Task: estimate the DFT-LDA result for alpha-GeS.
Answer: cell volume per atom 19 A^3/atom
Experimentally, it has a volume of 20.54 Å³/atom (diffraction).

Q: What does DFT (PBEsol) give for the (111) surface of antifluorite Mg2Ge (Fm-3m) (18.4 Å film)?
A: The electron affinity is 3.0 eV.

Task: estimate the SCAN result for the (010) surface of monoclinic IrPtSi2 (P21/m) (7.1 Å film).
Answer: density of states within about 0.2 eV of the Fermi energy 0.407 states/eV per atom

Task: estimate the rev-vdW-DF2 result for As at the Se position in hexagonal ordered W0.5Mo0.5SeTe (P-6m2) (1 in 8).
Answer: unit-cell parameter a 3.422 Å, c-axis lattice parameter 13.38 Å, average nearest-neighbor distance at the 3-coordinate dopant site 2.559 Å and change in cell volume per atom -1.101 %

Q: What does DFT (PBE) give for Sn at the P position in tetragonal ordered LiZn0.5Cd0.5P (P-4m2) (12.5% Sn)?
A: The unit-cell parameter a is 4.260 Å, the c-axis lattice parameter is 6.024 Å, the average nearest-neighbor distance at the 8-coordinate dopant site is 2.716 Å and the change in cell volume per atom is 4.170 %.

Task: estimate the r2SCAN+D3(BJ) result for neutral antisite Te on the Si sublattice in tetragonal HfSiTe (P4/nmm) (24-atom cell).
Answer: average outward relaxation of the first-neighbor shell around the defect 0.102 Å and displacement d_max of the most displaced host atom 0.142 Å

Q: What does SCAN give for a sheet of WSSe (R3m) (5 layers) (remark: doubtful)?
A: The electron work function is 5.8 eV.

Task: estimate the rigid-ion Morse (force field) result for SiGeO4 (P1).
Answer: cell volume per atom 20 A^3/atom

Task: estimate the DFT (PBEsol) result for the (11-20) surface of LaY2LuO6 (P3m1) (5.5 Å film).
Answer: computed min. direct gap 2.736 eV

Q: What does PBE+D3(BJ) give for an isolated sheet of Janus PtSSe (P3m1) (3 layers)?
A: The energy of cleavage is 0.8 J m⁻².

Task: estimate the PET-OMat-S (machine-learned potential) result for the (001) surface of face-centered cubic Ni (6.9 Å film).
Answer: γ_surf 2.4 J m⁻²
Experiment gives Ni (Fm-3m) a mean surface energy of 2.3 J/m².

Q: What does DFT (PBE) give for monoclinic TaNb5As3P3 (Cm) (remark: doubtful: it includes the strain energy of another functional's geometry)?
A: The E_f is -0.8 eV atom⁻¹.

Task: estimate the DFT (PBEsol) result for monoclinic ordered NbAs0.5P0.5 (Pc) (remark: doubtful: it includes the strain energy of another functional's geometry).
Answer: E_f -0.9 eV atom⁻¹

Q: What does DFT (PBE) give for the (010) surface of orthorhombic YSc2N3 (Immm) (7.0 Å film)?
A: The IP is 3.3 eV.

Task: estimate the DFT (PBE) result for hexagonal CdCaPCl (P-6m2).
Answer: me* 0.04 m0

Q: What does r2SCAN meta-GGA give for a (001)-oriented film of Hg (about 8 Å thick, with In for the outermost Hg)?
A: The electron work function is 3.7 eV.